Ti2InN (R3m, rhombohedral)
functional: HSE06
volume: 14 Å3/atom

PdPtNi2 (P4/mmm, tetragonal), cell parameters taken from FePtNi2
functional: LDA
net spin moment: 0.2 μ_B/atom

Hf2SnGeO8 (C222, orthorhombic)
functional: PBEsol
effective mass of electrons: 0.46 m₀

La2Pd2PBiO2 (P4mm, tetragonal), at p = 5 GPa
functional: PBEsol
calculated band-gap energy: 0.0 eV

Sr3Ti2HfO9 (P-3m1)
functional: PBEsol
volume: 12 Å3/atom

Zn2SSe (P3m1)
functional: LDA (VWN)
calculated band-gap energy: 1.3 eV

K2NiF4-type calcium orthosilicate (I4/mmm, tetragonal)
functional: rMS-RPBEl
volume: 11 Å3/atom
experiment: Ca2SiO4 (P21/c): volume = 12.32 Å³/atom (diffraction)

BaAg2SeTe (P3m1, trigonal)
functional: r2SCAN
calculated smallest valence-to-conduction band gap at the same k-point: 0.887 eV